Simulation summary

[DFT-r2SCAN] Mn2 N3 P1 (Cmc21): computed bandgap = 2.0 eV
[DFT-HSE06] F3 N1 (P213): computed bandgap = 9.3 eV
[DFT-r2SCAN] γ-Sn3N4: computed bandgap = 0.9 eV; vs expt.: band gap = 1.6 eV (powder, soft X-ray absorption and emission spectroscopy)
[HSEsol] Hf3 K2 O8 (C2/m): computed bandgap = 3.9 eV
[DFT-HSE06] As2 Mg2 Zn1 (I41/acd): computed bandgap = 1.6 eV
[DFT-HSE06] SrGe5(P2Se6)3 (Pc): computed bandgap = 2.4 eV
[DFT-HSE06] As2 Be4 Se3 Si1 (I-4m2): computed bandgap = 2.2 eV
[DFT-HSE06] Fe1 Os1 Si4 (Cmce): computed bandgap = 1.3 eV
[DFT-r2SCAN] Mo11 Si5 (I422): computed bandgap = 0.0 eV
[DFT-r2SCAN] Al2 Au1 Rb1 Te4 (I41/acd): computed bandgap = 1.8 eV
[DFT-HSE06] Ba1 Er1 O6 Sb1 Sr1 (Cm) (remark: 4f levels left out): computed bandgap = 5.6 eV
[DFT-HSE06] Se3 Te3 (R-3): computed bandgap = 1.4 eV; vs expt.: Se0.5Te0.5 (alloy, P3121): optical gap = 0.75 eV (approximate, nominal composition, optical absorption)
[DD-r2SCANH with spin-orbit coupling] NaLiMo2O2Br2F8 (P-1): computed bandgap = 3.6 eV
[DFT-r2SCAN] MoB (P21/m): computed bandgap = 0.0 eV; vs expt.: MoB (β, Cmcm): band gap = 0 eV (metallic, no gap)
[DFT-HSE06] Ga1 N1 O2 Zn2 (Cmc21): computed bandgap = 2.6 eV
[DFT-PBEsol] N4 Nb2 Sc1 Zr1 (R-3m): computed bandgap = 0.0 eV
[DFT-HSE06] Ga5 Lu1 Nd2 O12 (I41/acd) (remark: 4f levels left out): computed bandgap = 5.0 eV
[DFT-HSE06] Cu2 S4 Sb1 Tl1 (P3121): computed bandgap = 1.6 eV
[DD-r2SCANH with spin-orbit coupling] Ba1 Li2 Sn2 Te4 (R-3m): computed bandgap = 1.7 eV
[DFT-HSE06] KGaSb4 (Pnma): computed bandgap = 0.8 eV
[r2SCAN+rVV10] Pt2 Se4 Th1 (Cc): computed bandgap = 1.1 eV
[DFT-HSE06] Cs4K2Ti2O7 (P21/c): computed bandgap = 5.0 eV
[DFT-HSE06] GeSbSe (C2/m): computed bandgap = 0.5 eV
[DFT-HSE06] Bi2 O7 Sr2 (Imma): computed bandgap = 1.7 eV
[DFT-HSE06] Al2TaO4N (Pnma): computed bandgap = 4.0 eV
[DFT-r2SCAN] N3 Y1 Zr2 (P-3m1): computed bandgap = 0.0 eV
[GW (G₀W₀@r2SCAN)] SiC (Pbca): computed bandgap = 3.9 eV; vs expt.: SiC (4H, P63mc): band gap = 3.26 eV (300 K)
[DD-r2SCANH with spin-orbit coupling] BeWO4 (I41/amd): computed bandgap = 3.9 eV
[DFT-HSE06] α-Hg2MoO4 (C2/c): computed bandgap = 2.9 eV
[DD-r2SCANH with spin-orbit coupling] GaAl(BO3)2 (R-3): computed bandgap = 8.9 eV
[DFT-HSE06] As2 Ba1 Mn2 (I4/mmm): computed bandgap = 1.1 eV; vs expt.: band gap = 0.86 eV (single crystal, infrared transmission)
[DFT-HSE06] Li2 P2 U1 (P-3m1): computed bandgap = 0.6 eV